Calculated properties

Formula & Space group & Case & expt. & Theory & Result \\
\hline
Pb2LaCl2F5 & Imm2, orthorhombic & - & - & r²SCANh & calculated direct band gap 5.23 eV; density 6.91 g/cm^3 \\
iron titanium silicide (Fe2TiSi) & Fm-3m, cubic & - & - & DFT (PBE) & density 6.77 g/cm^3; decomposition energy ΔEd (compound minus competing phases) -124 meV per atom; cohesive energy 5.61 eV/atom \\
Yb-Pt compound Yb3Pt4 & R-3, rhombohedral & - & volume 19.28 Å³/atom (diffraction) & DFT (r2SCAN) & average volume per atom 19.9 Å³/atom \\
PbF2 (plumbous fluoride) & Fm-3m, cubic & - & volume 18.02 Å³/atom (diffraction) & DFT (PBE) & average volume per atom 18.0 Å³/atom \\
sodium manganese vanadium oxide (Na2MnVO4) & Pc, monoclinic & - & - & DFT (r2SCAN) & magnetic moment per atom 0.50 μB per atom \\
Bi2O2ICl & P4mm & - & - & G0W0 from r²SCAN (with r²SCAN's spin-orbit coupling added) & calculated G0W0+SOC direct band gap 2.69 eV; calculated direct QP gap minus fundamental QP gap (G_0W_0, SOC included) 0.23 eV \\
U3O8 (uranous-uranic oxide) & C2/m, monoclinic & - & - & r²SCAN+U & largest atom-resolved magnetic moment 0.87 Bohr magnetons; saturation magnetic polarisation Js 0.00 T; energy of the lowest non-ferromagnetic order relative to the ferromagnetic state -1 meV per magnetic atom \\
LaPt4B4 & P42/n & - & - & DFT (PBE) & elastic shear modulus 49 GPa; Young's modulus 136 GPa \\
Ba2Ca(BO3)2 & C2/m, monoclinic & - & - & DFT (r2SCAN) & bulk modulus B 86 GPa \\
thallium manganese iron sulfide (Tl2MnFe2S5) & Imm2, orthorhombic & transition: Néel & - & r²SCAN fit to orders, Monte Carlo & T_N from exchange constants fitted to spin-configuration energies 703 K \\
LiNbO3 (lithium metaniobate) & Cm, monoclinic & - & LiNbO3 (R3c): volume 10.55 Å³/atom (diffraction) & DFT (r2SCAN) & average volume per atom 16.5 Å³/atom \\
sodium iron fluoride (NaFe2F6) & P1, triclinic & - & - & r²SCAN+U & magnetic moment per atom 0.56 μB per atom \\
double perovskite Sr2YSbO6 & - & - & - & DFT (r2SCAN) & magnetic moment per atom 0.00 μB per atom \\
CdI2-type iron dibromide & - & - & volume 25.63 Å³/atom (293 K, diffraction) & DFT (PBE) & average volume per atom 28.9 Å³/atom \\
TlCu2GaSe4 & I-42m & - & - & DFT (r2SCAN) & average volume per atom 23.7 Å³/atom \\
Cs2SnGeCl6 & Fm-3m & - & - & r²SCAN with spin-orbit coupling & valley splitting Δv of the valence band edge at the r²SCAN level 0.000 meV \\
cadmium manganese oxide (CdMnO2) & I-42d, tetragonal & - & - & hybrid DFT (HSE06) & HSE06 band gap 1.04 eV \\
indium gallium telluride (InGaTe5) & I-4, tetragonal & - & - & r²SCAN+rVV10 & density 5.92 g/cm^3; decomposition energy ΔEd (compound minus competing phases) 5 meV per atom; cohesive energy 2.89 eV/atom \\
rubidium sodium oxide (RbNaO) & P4/nmm, tetragonal & - & - & AFQMC on cohesion (with the RPA's size correction) & auxiliary-field QMC cohesive energy E_coh 2.79 eV/atom; fraction of the cohesive energy due to electron correlation 54 % \\
Ti-Al compound Ti2Al3 & P4/m, tetragonal & - & - & DFT (r2SCAN) & enthalpy of formation -0.46 eV/atom \\
Pa2O4S & R-3m, rhombohedral & - & - & r²SCAN+rVV10 & magnetic moment per atom 0.00 μB per atom \\
CsTaBr2Cl4 & C2/c, monoclinic & - & - & G0W0 from r²SCAN, before the exciton & calculated QP gap Eg (G₀W₀, no e–h interaction) 4.52 eV \\
behierite (tantalum orthoborate) & - & - & density 7.86 g/cm³ (behierite) & DFT (r2SCAN) & density 8.00 g/cm^3; decomposition energy ΔEd (compound minus competing phases) -64 meV per atom \\
Zr2NCl & P-3m1, trigonal & - & - & r²SCAN+rVV10 & magnetic moment per atom 0.00 μB per atom \\